Computed values

TaRh, (001) film, about 11 Å thick ({0001} on the underlying hexagonal axes), with Ir for the outermost Rh | DFT-LDA (remark: doubtful: the cells may differ in a second way, such as a distortion that only some of them made, so their differences needn't come from the stated change) | density of states N(E) averaged over approximately EF ± 0.2 eV: 0.687 states/eV per atom
monoclinic Ca3Ag2F8(100) slab in P2/m, monoclinic, 13.3 Å slab | HSE | E_surf: 0.25 J/m2
tetragonal MgCdZn2O4 in I-42m, tetragonal, neutral Mg vacancy, relative to the pure elements, supercell of 32 atoms | DFT-LDA | formation energy: 9.10 eV
tetragonal Ti4NbRu5 in P4/mmm, tetragonal | r2SCAN+SOC (remark: doubtful: it includes the strain energy of another functional's geometry) | enthalpy of formation: -0.73 eV per atom
tetragonal Hf5AlPb2 in I4/mcm, tetragonal | PET-MAD-S 1.6 (machine-learned potential) | c44: 42.46 GPa | VRH Poisson's ratio: 0.274 | aggregate compressional wave velocity VP: 3.671 km/s | transverse acoustic velocity vT in polycrystalline form: 2.048 km/s | Debye temperature from elastic wave velocities: 244.1 K
rhombohedral MgCrO3(0001) slab in R-3, rhombohedral, 9.1 Å slab | HSEsol | magnetic moment per atom: 0.40 Bohr magnetons per atom
trigonal RaCa2Sb2 in P-3m1, trigonal | GGA-PBEsol | enthalpy of formation: -1.01 eV per atom
ramsdellite titanium dioxide, Ca substituting for Ti, 6.25% Ca doping | DD-PBE0 | calculated maximum gap around the Fermi energy: 3.128 eV | calculated gap between the highest occupied and lowest unoccupied levels: 0.000 eV | maximum site-projected spin moment: 0.176 μ_B [observed: undoped TiO2 (anatase, I41/amd): band gap 3.2 eV]
hcp Cu in P63/mmc | optB88-vdW | V/N: 11.8 A^3/atom [observed: Cu (Fm-3m): volume 11.81 Å³/atom (diffraction)]
L12 NbRu3 in Pm-3m, W substituting for Nb, 1 in 8 | OFR2 | density of states N(E) averaged over approximately EF ± 0.4 eV: 1.072 states/eV per atom
trigonal MgZnScAs2 in P3m1, trigonal | HISS (remark: doubtful: it includes the strain energy of another functional's geometry) | alloy formation enthalpy from the P-3m1 parent compounds Mg2ScAs2 and Zn2ScAs2: -3.898 meV atom⁻¹
hexagonal ordered W0.25Mo0.75S2 in P-6m2, hexagonal, neutral Mo vacancy (site 2 of 2), relative to the pure elements, supercell of 48 atoms | r2SCAN+rVV10 (remark: doubtful: it includes the strain energy of another functional's geometry) | formation energy: 7.11 eV